Compound & Symmetry & Theory & Spin magnetic moment μ$_S$ on the lutetium atom [Bohr magnetons] & Spin magnetic moment μ$_S$ on the iron atom [Bohr magnetons] & experiment \\
\hline
C15 Fe$_2$Lu & Fd$\bar{3}$m, No. 227 & revPBE+D3 & 0.25 & 1.76 & ordered moment 1.7 μB (for Fe, by neutron diffraction) \\